Simulation summary

Formula	Space group	Case	Theory	Calculated bandgap [eV]	experimental value
PdNiSi2	-	film, in (010) orientation,, about 12 Å thick (on the ordered crystal's own axes), with Ru for the outermost Pd	optB88-vdW	0.00	-
CrSiTe3	R-3	2D sheet, 2 layers	DFT (LDA)	0.57	bulk CrSiTe3 (layered rhombohedral R-3): band gap = 0.4 eV (single crystal, 300 K, UV-visible absorption)